DFT results

When manganese silicide (Mn2Si) (I4/mmm) is calculated with r²SCAN, the volume is 12.0 Å³/atom. In experiments on KBaVO4 (Pnma), the volume is 17.08 Å³/atom (diffraction). When KBaVO4 (Pnma) is calculated with r²SCAN, the volume is 17.0 Å³/atom. When magnesium zirconium antimonide (MgZrSb2) (Imm2) is calculated with r²SCAN+rVV10, the volume is 25.7 Å³/atom. When Rb2MoSe2S (C2/m) is calculated with r²SCAN+rVV10, the volume is 32.8 Å³/atom. When Pd2Pt3Cu (P-3m1) is calculated with r²SCAN, the volume is 14.6 Å³/atom. When MnPd2As (Fm-3m) is calculated with r²SCAN, the volume is 15.3 Å³/atom. When lanthanum silver silicide (La3Ag4Si4) (Immm) is calculated with r²SCAN, the volume is 21.5 Å³/atom. We ran r²SCAN+rVV10 on CsPb2ScBr8 (P-1) and found that its volume is 34.2 Å³/atom. We ran r²SCAN on intermetallic Nb2Pd9Pt (P4/mmm) and found that its volume is 15.2 Å³/atom. When LiRa2RuO6 (Fm-3m) is calculated with r²SCAN, the volume is 13.9 Å³/atom. When intermetallic TaPtCu4 (F-43m) is calculated with r²SCAN, the volume is 12.8 Å³/atom. When yttrium rhodium platinum silicide (YRhPtSi2) (P4/nmm) is calculated with r²SCAN, the volume is 16.7 Å³/atom. We ran r²SCAN on intermetallic Li2La3In4 (C2/m) and found that its volume is 27.4 Å³/atom. When intermetallic La6AuSn2 (P-62m) is calculated with r²SCAN, the volume is 33.1 Å³/atom. When C25H20N2O8 (P1) is calculated with r²SCAN+rVV10, the volume is 9.5 Å³/atom. When Cs2Cu(CO3)2 (Fdd2) is calculated with r²SCAN, the volume is 17.4 Å³/atom. When CsNaMoBr6 (P312) is calculated with r²SCAN+U+rVV10, the volume is 38.5 Å³/atom. When Ce2ONCl (P3m1) is calculated with r²SCAN, the volume is 20.1 Å³/atom. When Mg2CuGa (P21/m) is calculated with r²SCAN, the volume is 17.2 Å³/atom. When Sc2NiGeSi (C2/m) is calculated with r²SCAN, the volume is 16.5 Å³/atom. We ran r²SCAN on titanium gallium antimonide (Ti5Ga2Sb2) (Cmce) and found that its volume is 18.2 Å³/atom. We ran r²SCAN on intermetallic CaMg2Cu2Sn2 (R-3m) and found that its volume is 21.3 Å³/atom. We ran r²SCAN+rVV10 on C16H15N3O5 (P-1) and found that its volume is 9.4 Å³/atom. When intermetallic V2Ga (Cmcm) is calculated with r²SCAN, the volume is 13.7 Å³/atom. When RbPu(SO4)2 (P2/c) is calculated with r²SCAN+U, the volume is 15.5 Å³/atom. When intermetallic NbCoRuGa (F-43m) is calculated with r²SCAN, the volume is 14.0 Å³/atom. When intermetallic Sc5Zr5Sn6 (Amm2) is calculated with r²SCAN, the volume is 22.8 Å³/atom. When rubidium magnesium tin selenide (Rb2MgSnSe4) (I-42m) is calculated with r²SCAN+rVV10, the volume is 29.5 Å³/atom. We ran r²SCAN+rVV10 on francium silver thorium sulfide (FrAgThS3) (Cmcm) and found that its volume is 29.1 Å³/atom. When ordered HfAsTe0.5S0.5 (Imm2) is calculated with r²SCAN, the volume is 20.8 Å³/atom. When CoP4O12 (P-1) is calculated with r²SCAN+U, the volume is 13.5 Å³/atom. When potassium promethium actinium selenide (K3Pm2AcSe6) (C2/m) is calculated with r²SCAN+rVV10, the volume is 31.4 Å³/atom.